First-principles data

When trigonal GeSn2Te3 (P-3m1, No. 164) (+3.6% shear deformation between [1-100] and [11-20]) is calculated with CHGNet 0.3.0 (machine-learned potential), the strain-induced change in total energy is 0.370 meV/atom and the shear stress is 0.089 GPa.
When trigonal CuSSeZn (P3m1, No. 156) ((10-10)-plane biaxial strain: -1%) is calculated with DFT (PBE), the volume is 20 Å3/atom.
We ran DFT (PBEsol) on trigonal Al3AsNP (P3m1, No. 156) (remark: doubtful: the k-mesh, or the interpolation on it, may be too coarse) and found that its mean NN distance is 2.148 angstrom, its minimum first-shell coordination distance d_min of P is 2.294 angstrom and its distance from phosphorus to the furthest atom in its first coordination sphere is 2.350 angstrom.
When orthorhombic CSi (Imm2, No. 44) is calculated with GFN1-xTB (tight binding), the DOS near EF (about ±0.2 eV) is 0.130 states/eV per atom.
We ran PET-MAD-S 1.6+D3(BJ) (machine-learned potential) on Na4SrSe2F2 (P4/mmm) and found that its E_form is -2.0 eV per atom.
When hexagonal GeSi3 (P-6m2, No. 187) ((11-20)-plane biaxial strain: +1.5%) is calculated with GFN1-xTB (tight binding), the calculated band gap is 0.2 eV.
We ran WC on SiGe (Cm) (remark: doubtful: it includes the strain energy of another functional's geometry) and found that its ΔE relative to the Pmma configuration is 0.384 meV/atom.
We ran SevenNet-0 (machine-learned potential) on orthorhombic AgAuCu2 (Pmm2, No. 25) (remark: without LO-TO splitting) and found that its highest optical phonon frequency at Γ is 202 cm-1.
We ran WC on Ag5CuSn2 (Pmm2) (-2.4% uniaxial strain along [100]) and found that its calculated band gap is 0.0 eV.
When trigonal CdSe2Zn (P3m1, No. 156) is calculated with AM05, the E_form is -0.6 eV per atom.
When Pb2TiSnO6 (R3m) is calculated with DFT (PBE), the E_form is -1.8 eV per atom.
We ran HSE06@PBE on InGaAlAs3 (Imm2) (-1% uniaxial strain along [010]) and found that its calculated minimum direct energy gap is 0.938 eV.
We ran PBE0+D3(BJ)-ATM on tetragonal Ba3O9SnTi2 (P4/mmm, No. 123) ((100)-plane biaxial strain: +0.5%) and found that its calculated band gap is 3.9 eV.
We ran revPBE+D3 on monoclinic Mg3O4Zn (C2/m, No. 12) and found that its calculated minimum direct energy gap is 3.565 eV.
When FeNiO2 (Fd-3m) is calculated with DFT (PBEsol) (remark: not the ground state), the DOS near EF (about ±0.4 eV) is 0.905 states/eV per atom, the spin polarization ratio near the Fermi energy is -78.08 % and the highest spin moment of any atom is 3.612 μB.
When orthorhombic B4Fe2Mo (Immm, No. 71) is calculated with LAK, the DOS near EF (about ±0.2 eV) is 0.457 states/eV per atom, the spin polarization ratio near the Fermi energy is -10.61 % and the highest spin moment of any atom is 1.697 μB.
We ran AM05 on MnAs (P63/mmc) (on the lattice of MnSb) and found that its DOS near EF (about ±0.2 eV) is 0.550 states/eV per atom, its mean carrier speed at the Fermi energy is 4.629 10⁵ m/s, its spin polarization ratio near the Fermi energy is 12.01 % and its highest spin moment of any atom is 3.434 μB. Experiment gives unstrained MnAs (NiAs type, P63/mmc) an ordered moment of 3.4 μB (for Mn).
When alpha-NaS (P-62m) (+1% biaxial strain in the (0001) plane) is calculated with DFT (PBE), the calculated band gap is 0.9 eV.
We ran PET-OMat-S+D3(BJ) (machine-learned potential) on orthorhombic MoS8W3 (Pmm2, No. 25) ((010) biaxial strain, ε∥ = -1.5%, ε⊥ = 0) and found that its strain-induced change in total energy is 6.888 meV/atom and its avg. in-plane stress (+ = tension) is -4.322 GPa.
When rhombohedral Cu4Ni (R-3m, No. 166) is calculated with AM05, the DOS near EF (about ±0.2 eV) is 0.474 states/eV per atom.
We ran HSEsol on tetragonal HfO4Sn (P-4m2, No. 115) and found that its calculated minimum direct energy gap is 3.300 eV.
When rhombohedral C6GeSi3 (R3m, No. 160) is calculated with DFT-LDA, the DOS near EF (about ±0.2 eV) is 0.172 states/eV per atom.
We ran PBEsol+SOC on cubic Mo3Os (Pm-3n, No. 223) (fixed Nb3Os cell) and found that its calculated band gap is 0.0 eV. Experimentally, unstrained Mo3Os (A15, Pm-3n) has a band gap of 0 eV (a metal, no gap).
We ran rVV10 on trigonal Ge2SbSe5V (P3m1, No. 156) and found that its net spin moment is 0.2 Bohr magnetons per atom.
We ran DFT-LDA on tetragonal O9Pb2SnTi3 (P4/mmm, No. 123) (at 2 gigapascals) and found that its volume is 12 Å3/atom.
We ran HSE06@PBE on monoclinic SSeW (Cm, No. 8) ((100)-plane biaxial strain: +1.6%) and found that its calculated minimum direct energy gap is 1.684 eV. Measurements on SSeW (alloy, P63/mmc) find an optical gap of 1.77 eV (1 layer, micro-photoluminescence peak).
We ran rev-vdW-DF2 on trigonal CPbSiSn (P3m1, No. 156) and found that its DOS near EF (about ±0.2 eV) is 0.302 states/eV per atom.
When orthorhombic Ba3HfO9Ti2 (Pmm2, No. 25) ((100)-plane biaxial strain: +2.4%) is calculated with DFT (PBE), the volume is 14 Å3/atom.
When GeBi2Ga2Te7 (P3m1) (at 3 GPa) is calculated with rev-vdW-DF2, the volume is 28 Å3/atom.
When tetragonal O4Pb2Sn (I4/mmm, No. 139) is calculated with DFT (PBE), the volume is 16 Å3/atom.
When rhombohedral Al4As5Ga (R3m, No. 160) (fixed GaAl4P5 cell) is calculated with DFT (PBEsol), the ε(0) is 11.
When orthorhombic HfNiSi2 (Pmn21, No. 31) ((001) biaxial strain, ε∥ = +1.5%, ε⊥ = 0) is calculated with LDA (VWN), the DOS near EF (about ±0.2 eV) is 0.301 states/eV per atom.